First-principles data

r2SCAN meta-GGA run on As1 Rh1 S1 (Pca21, No. 29) finished: lattice parameter a = 5.808 Å, unit cell dimension b = 5.818 Å, cell length c = 5.799 Å, mass per unit volume = 7.114 g/cc, mean distance to the closest neighbouring atom = 2.335 Å [observed: As1 Rh1 S1 (pyrite-type derivative): density = 7.22 g/cm³ (298 K, X-ray density)]
r2SCAN meta-GGA run on Mg2ZrN2 (magnesium zirconium nitride) (P-3m1, No. 164), uniaxial strain ∥ [0001]: -2% finished: lattice parameter a = 3.202 Å, cell length c = 7.576 Å, mass per unit volume = 4.144 g/cc, mean distance to the closest neighbouring atom = 2.232 Å, shortest Mg–X distance (X in the first shell) = 2.231 Å, d_max from Mg to its first coordination shell = 2.231 Å
r²SCAN+D3(BJ) run on Sr3Bi2Se6 (strontium bismuth selenide) (R-3m, No. 166) finished: lattice parameter a = 4.295 Å, cell length c = 61.42 Å, mass per unit volume = 5.864 g/cc, mean distance to the closest neighbouring atom = 3.007 Å, shortest Sr–X distance (X in the first shell) = 3.078 Å, d_max from Sr to its first coordination shell = 3.087 Å
r2SCAN meta-GGA run on Be2CuGaTe4 (beryllium copper gallium telluride) (I-42m, No. 121) finished: lattice parameter a = 5.841 Å, cell length c = 11.69 Å, mass per unit volume = 5.511 g/cc, mean distance to the closest neighbouring atom = 2.504 Å
r²SCAN+rVV10 run on PtTeCl2 (P21/m) finished: lattice parameter a = 7.480 Å, unit cell dimension b = 3.712 Å, cell length c = 7.849 Å, mass per unit volume = 6.466 g/cc, mean distance to the closest neighbouring atom = 2.471 Å, conventional unit-cell parameter β = 111.9 degrees
r²SCAN+rVV10 run on 3R-molybdenum ditelluride, biaxial ε_∥ = -1.5%, (0001) plane finished: lattice parameter a = 3.497 Å, cell length c = 21.61 Å, mass per unit volume = 7.644 g/cc, mean distance to the closest neighbouring atom = 2.714 Å, shortest Mo–X distance (X in the first shell) = 2.714 Å, d_max from Mo to its first coordination shell = 2.715 Å [observed: unstrained MoTe2 (hexagonal, P63/mmc): density = 7.7 g/cm³ (298 K)]
r²SCAN+D3(BJ) run on ZrMoS4 (zirconium molybdenum sulfide) (Pmmn, No. 59) finished: lattice parameter a = 3.339 Å, unit cell dimension b = 12.10 Å, cell length c = 5.910 Å, mass per unit volume = 4.388 g/cc, mean distance to the closest neighbouring atom = 2.448 Å, shortest Mo–X distance (X in the first shell) = 2.424 Å
HSE06 hybrid DFT run on Cd3 Hg1 S1 Te3 (Pm, No. 6) finished: lattice parameter a = 7.395 Å, unit cell dimension b = 4.516 Å, cell length c = 7.835 Å, mass per unit volume = 6.046 g/cc, mean distance to the closest neighbouring atom = 2.700 Å, conventional unit-cell parameter β = 90.09 degrees
r2SCAN meta-GGA run on Ni-In compound Ni2In3 (P-3m1, No. 164) finished: lattice parameter a = 4.374 Å, cell length c = 5.310 Å, mass per unit volume = 8.718 g/cc, mean distance to the closest neighbouring atom = 2.628 Å [observed: a = 4.387, c = 5.295 Å (δ', D5_13)]
r2SCAN meta-GGA run on NbPtCu (P-6m2) finished: lattice parameter a = 4.345 Å, cell length c = 2.722 Å, mass per unit volume = 13.12 g/cc, mean distance to the closest neighbouring atom = 2.580 Å
r2SCAN meta-GGA run on YRhTe (F-43m) finished: lattice parameter a = 6.504 Å, mass per unit volume = 7.713 g/cc, mean distance to the closest neighbouring atom = 2.816 Å, shortest Te–X distance (X in the first shell) = 2.816 Å, d_max from Te to its first coordination shell = 2.816 Å
r2SCAN meta-GGA run on Y-Zn-Al compound Y2Zn3Al (Cm, No. 8) finished: lattice parameter a = 10.34 Å, unit cell dimension b = 4.448 Å, cell length c = 7.169 Å, mass per unit volume = 5.537 g/cc, mean distance to the closest neighbouring atom = 2.721 Å, conventional unit-cell parameter β = 133.2 degrees
r²SCAN+D3(BJ) run on 1T-platinum disulfide finished: lattice parameter a = 3.552 Å, cell length c = 5.088 Å, mass per unit volume = 7.743 g/cc, mean distance to the closest neighbouring atom = 2.387 Å, avg. distance from Pt to its 6 NNs = 2.387 Å [observed: a = 3.543, c = 5.039 Å (diffraction), density = 7.85 g/cm³ (hexagonal, 298 K)]
r2SCAN meta-GGA run on Mg1 N1 O1 Sc1 (P4/mmm, No. 123), at 3 gigapascals finished: lattice parameter a = 3.099 Å, cell length c = 4.348 Å, mass per unit volume = 3.946 g/cc, mean distance to the closest neighbouring atom = 2.174 Å, shortest Mg–X distance (X in the first shell) = 2.174 Å, d_max from Mg to its first coordination shell = 2.192 Å
r2SCAN meta-GGA run on Ti-Sn compound Ti3Sn (Pm-3m, No. 221), uniaxial strain ∥ [111]: -0.5% finished: lattice parameter a = 4.150 Å, mass per unit volume = 6.094 g/cc, mean distance to the closest neighbouring atom = 2.929 Å, shortest Ti–X distance (X in the first shell) = 2.929 Å, d_max from Ti to its first coordination shell = 2.940 Å, avg. transverse strain ε_T = 0.093 % [observed: unstrained Ti3Sn (P63/mmc): density = 6 g/cm³]
HSE06 hybrid DFT run on β-hafnium molybdate, uniaxial strain ∥ [100]: +1.5% finished: lattice parameter a = 11.50 Å, unit cell dimension b = 7.930 Å, cell length c = 7.458 Å, mass per unit volume = 5.784 g/cc, mean distance to the closest neighbouring atom = 1.816 Å, shortest Mo–X distance (X in the first shell) = 1.662 Å [observed: HfMo2O8 (C2/c): a = 11.414, b = 7.91, c = 7.439 Å (powder X-ray diffraction, on the paper's own axes)]